First-principles data

With DFT (LDA), we obtain for Hf2TaNbSiGe (C2/c) (remark: doubtful: it includes the strain energy of another functional's geometry) a formation energy from the elements of -0.67 eV atom⁻¹.

Calculations on RbPtO6I (P312) (on the lattice of KPtO6I) with evGW@r2SCAN yield a calculated energy band gap of 5.08 eV.

Calculations on monoclinic ordered P$_2$Se$_{0.25}$S$_{0.75}$ (Cm) with HSE06+D3(BJ) (remark: doubtful: it includes the strain energy of another functional's geometry) yield a formation energy referenced to the P21/m phases of P$_2$Se and P$_2$S of 0.307 meV/atom.

Measurements on Mg0.4Zn0.6O (alloy, wurtzite, P63mc) find an optical gap of 4.35 eV (film, 298 K, approximate, excitonic absorption edge, barrier layers, optical transmittance). With DFT-PBEsol, we obtain for tetragonal ordered Mg$_{0.4}$Zn$_{0.6}$O (I$\bar{4}$m2) a calculated minimum direct band gap of 1.334 eV.

As measured, PtS (P42/mmc) at ambient pressure has a volume of 18.36 Å³/atom (diffraction). With HSEsol, we obtain for cooperite (platinum(II) sulfide) (at a pressure of 6 GPa) a cell volume per atom of 17.5 A^3/atom.

Calculations on Ca2PdCuN2 (Pmmm) with DFT-PBEsol (remark: doubtful: it relaxed to a cell whose proportions differ from the given one's by over 8%) yield an incompressibility of 104 GPa.

Calculations on Ta5NbN6 (Imm2) with LAK yield a formation energy from the elements of -1.29 eV atom⁻¹.

Calculations on PbSi4C (Imm2) (-1.2% uniaxial strain along [010]) with PET-OMat-S (machine-learned potential) yield a lowest zone-centre optic mode frequency (negative when imaginary) of 78.22 cm^-1.

Calculations on orthorhombic ordered W$_{0.5}$Mo$_{0.5}$O$_2$ (Imm2) with DFT-PBEsol yield a lowest zone-centre optic mode frequency (negative when imaginary) of -180.6 cm^-1.

With r2SCAN+D3(BJ), we obtain for trigonal Si$_2$TiS$_3$Se$_3$ (P3m1) a volumetric mass density of 4.046 g/cm³, a nearest-neighbor distance averaged over all atoms of 2.398 Å, a cell length a of 3.402 Å, a lattice parameter c of 17.90 Å and a mean Si-site bond distance (CN = 6) of 2.390 Å.

Calculations on monoclinic Zn$_2$GeSiN$_4$ (Pm) with optB88-vdW yield a calculated energy band gap of 0.81 eV.

Calculations on trigonal Mg$_4$SiGeO$_8$ (P3m1) with DFT (LDA) yield a cell volume per atom of 10.5 A^3/atom.

With GW (G₀W₀@r2SCAN), we obtain for rhombohedral ZrSn$_3$S$_6$Se$_2$ (R$\bar{3}$m) (fixed TiSn$_3$S$_6$Se$_2$ cell) a calculated minimum direct band gap of 1.326 eV.

Calculations on tetragonal sodium bismuth titanate (P4mm) with MACE-MPA-0+D3(BJ) (machine-learned potential) yield a cell volume per atom of 12.4 A^3/atom.

Calculations on monoclinic SnPbSi$_2$O$_8$ (C2/m) with DFT-r2SCAN yield an incompressibility of 238 GPa.

With MACE-MPA-0 (machine-learned potential), we obtain for tetragonal YZrCu (P4/nmm) a formation energy from the elements of -0.09 eV atom⁻¹.

Calculations on rhombohedral HfMnCu$_3$Zn (R3m) with LAK (remark: not the ground state) yield a magnetic moment of 0.65 μB per atom.

Calculations on trigonal Al$_3$N$_2$P (P31m) with PET-OMat-S (machine-learned potential) (remark: without LO-TO splitting) yield a highest phonon wavenumber at q = 0 (without LO–TO splitting) of 706 cm^-1.

Calculations on monoclinic MgCdZnTe$_2$Se (C2) with r2SCAN+SOC yield a m$_e$* of 0.14 m₀.

With BEEF-vdW, we obtain for hexagonal ordered LaTe$_{0.5}$S$_{0.5}$ (P6$_3$/mmc) a lowest zone-centre optic mode frequency (negative when imaginary) of 32.52 cm^-1.

Calculations on tetragonal SrMgZrPt$_2$ (I$\bar{4}$m2) with HSE12s yield a cell volume per atom of 22.7 A^3/atom.

Calculations on Li2LaRhO4 (P2/m) with WC (remark: doubtful) yield a m$_e$* of 1.57 m₀.

Calculations on VCr3B2 (Fmm2) (+1.6% uniaxial strain along [001], other dimensions held) with DFT-HSE06 yield a calculated energy band gap of 0.00 eV.

Calculations on trigonal ZrNb$_3$Al$_2$C$_2$ (P3m1) with DFT-r2SCAN yield a cell length a of 3.148 Å, a lattice parameter c of 14.13 Å, a volumetric mass density of 6.132 g/cm³ and a nearest-neighbor distance averaged over all atoms of 2.372 Å.